Crystal	Space group	System	Functional	Theoretical bandgap [eV]	expt.
tetragonal LiAlGe2As4	I-4, No. 82	-	r2SCAN+rVV10	0.96	-
trigonal Cs9(CN)2Cl7	P31m, No. 157	-	DFT-HSE06	6.49	-
tetragonal Mn5Ga2	I4/mmm, No. 139	-	DFT-PBEsol	0.00	-
monoclinic MgVO2	P21/c, No. 14	-	DFT-HSE06	2.67	-
orthorhombic Co3SnSi	Amm2, No. 38	-	DFT-r2SCAN	0.00	-
orthorhombic Pd2Se	Pnma, No. 62	-	DFT-r2SCAN	0.00	Pd2Se (phase not stated): band gap = 0 eV (a metal, no gap)
triclinic SrMo2Tc2O8	P1, No. 1	treated as non-magnetic	DFT-r2SCAN	1.25	-
orthorhombic CaB4O7 (calcium tetraborate)	Pmn21, No. 31	-	r2SCAN0	9.86	-
orthorhombic KAgF4 (potassium tetrafluoroargentate(III))	Cmcm, No. 63	start: r²SCAN	GW (G0W0@r2SCAN)	6.50	-
tetragonal Cs2AgAlAs2	P42/m, No. 84	-	r2SCAN+rVV10	1.59	-
Ni3AgAs3	P2/m	-	r2SCAN+rVV10	0.00	-
Rb2ZnSb2Te5	C2/m	-	HSEsol	0.95	-
monoclinic GeO2 (germanium dioxide)	C2/m, No. 12	-	DD-RSH-CAM with spin-orbit coupling	7.32	GeO2 (rutile, P42/mnm): band gap = 4.6 eV (single crystal, spectroscopic ellipsometry)
tetragonal Mg3W5Ag2	P4/mmm, No. 123	-	DFT-r2SCAN	0.00	-
orthorhombic strontium plumbate	Pnma, No. 62	-	an optimally tuned hybrid with spin-orbit coupling	1.71	band gap = 1.76 eV (optical)
triclinic Mn2MoO6	P-1, No. 2	-	r2SCAN+U	1.67	-
ScAl2N3	Imm2	-	DFT-r2SCAN	0.87	-
monoclinic InSe (indium monoselenide)	C2/m, No. 12	-	r2SCAN+rVV10	1.03	InSe (ε and β): band gap = 1.25 eV (298 K, direct, approximate)
triclinic ZnGe2(NH3)2(CH3)2SeS3	P1, No. 1	-	GW (G0W0@r2SCAN)	4.92	-
MgHg3Te4	P-43m	-	r2SCAN+rVV10	0.37	-
CuTiO2(TeO3)	P-1	-	r2SCAN+rVV10	1.01	-
MgSe	P4/nmm	-	DFT-r2SCAN	2.81	MgSe (zinc blende, F-43m): band gap = 4.05 eV (300 K)
tetragonal Cs2HgSnO4	I-4, No. 82	-	DFT-HSE06	2.50	-
tetragonal Ag3Cl2F	I4/mmm, No. 139	-	DFT-HSE06	2.09	-
tetragonal CsNiO2	I-42d, No. 122	-	DFT-HSE06	3.13	-
tetragonal Co3PdCu4Be2	P4/mmm, No. 123	-	DFT-r2SCAN	0.00	-
VMoC2	R-3m	-	DFT-r2SCAN	0.00	-
orthorhombic Te2SO7	Pmn21, No. 31	-	an optimally tuned hybrid with spin-orbit coupling	5.59	-
Sr2AuSb	Fm-3m	-	DFT-HSE06	0.85	-
CuHfMoS4	Imma	-	DFT-HSE06	1.14	-
cubic Cs2KAs	F-43m, No. 216	-	DFT-HSE06	1.35	-
rhombohedral NbO2F (niobium dioxyfluoride)	R3m, No. 160	-	DFT-r2SCAN	2.11	NbO2F (ReO3 type, Pm-3m): optical gap = 3.1 eV (diffuse reflectance)